First-principles data

| crystal | symmetry | system | measured | theory | remark | atomic volume [A^3/atom] |
|---|---|---|---|---|---|---|
| ZrNiGe2 | Pmn21 | +0.5% biaxial strain in the (001) plane | - | PET-OMAD-S (machine-learned potential) | - | 15.9 |
| HfMoCN | Pm | +1.5% (001) biaxial strain | - | PET-OMat-S (machine-learned potential) | - | 12.1 |
| GeSb2SeTe3 | Imm2 | at 3 gigapascals | - | GGA-PBEsol | - | 27.9 |
| NiZnO2 | Cm | - | - | rigid-ion Morse (force field) | not the ground state | 11.8 |
| Ba2ZrTiO6 | P4mm | - | - | rigid-ion Morse (force field) | doubtful | 13.8 |
| In4AlPSb4 | P4mm | at 8 gigapascals | - | SevenNet-l3i5 (machine-learned potential) | - | 22.5 |
| LiCu2Zn | P4/mmm | - | - | GGA-PBE | - | 12.7 |
| WN | P63mc | - | WN (P-6m2): volume 10.23 Å³/atom (diffraction) | PET-OMat-S (machine-learned potential) | - | 11.9 |
| Ba2SrZr2SnO9 | P3m1 | at 8 gigapascals | - | rigid-ion Morse (force field) | - | 13.8 |
| SrBaZr2O6 | P4/mmm | +1.5% uniaxial strain parallel to [100] | - | PET-OMAD-S+D3(BJ) (machine-learned potential) | - | 14.2 |
| Sn2Ge3Pb3 | Pm | - | - | GGA-PBE | - | 34.2 |
| GaAlN2 | P3m1 | - | - | LDA | - | 10.7 |
| M'-type YTaO4 | - | - | volume 12.25 Å³/atom (diffraction) | BLYP | - | 13.0 |
| Cd5SSe2Te2 | R3m | -4.5% (0001) biaxial strain | - | Stillinger-Weber (force field) | - | 27.7 |
| PbBi2Te4 | I-4m2 | - | - | GFN1-xTB (tight binding) | - | 32.3 |
| La2Cu2In | P4/mbm | - | volume 24.39 Å³/atom (diffraction) | MACE-MPA-0 (machine-learned potential) | - | 24.4 |
| Fe2CoPd3Ni2 | Pmmm | - | - | LDA | - | 12.0 |
| TiSi4C5 | R3m | - | - | PET-OMat-S (machine-learned potential) | - | 11.1 |
| MoSiC2 | P63mc | -2% (0001) biaxial strain | - | GGA-PBE | - | 11.4 |
| ordered Cd0.5Hg0.5Se | P3m1 | +2.4% uniaxial strain parallel to [1-100] | - | PET-OMAD-S (machine-learned potential) | - | 28.6 |
| Sr2HfPbO6 | P4/mmm | at 6 gigapascals | - | PET-OMAD-S (machine-learned potential) | - | 13.9 |
| CoFe | R-3m | +0.75% uniaxial strain parallel to [0001] | unstrained CoFe (Pm-3m): volume 11.66 Å³/atom (diffraction) | PET-OMat-S (machine-learned potential) | - | 11.3 |
| NiCu | C2/m | +2.4% uniaxial strain parallel to [010] | - | EAM (force field) | - | 11.5 |
| Cd3Se2Te | P3m1 | P3m1 order with 33% unlike pairs | - | PET-OMat-S (machine-learned potential) | - | 32.0 |
| zinc-blende SiGe | F-43m | - | - | PBEsol+D3(BJ) | - | 20.8 |
| ThGa12 | Fm-3m | - | - | r²SCAN | - | 22.0 |
| Ti4NbN5 | R-3m | +0.8% uniaxial strain parallel to [0001] | - | GFN1-xTB (tight binding) | - | 8.6 |
| ZrSiGe | F222 | - | - | GGA-PBEsol | - | 16.9 |
| ordered Mg0.75Hg0.25 | P63/mmc | - | volume 22.16 Å³/atom (diffraction) | GGA-PBE | - | 21.3 |
| Li8TiO6 | P63cm | - | - | rigid-ion Morse (force field) | - | 9.8 |
| Au4Li | R-3m | -1% biaxial strain in the (0001) plane | - | GGA-PBE | - | 17.1 |
| W6Ag | Fmmm | -1.6% biaxial strain in the (100) plane | - | GGA-PBE | - | 16.2 |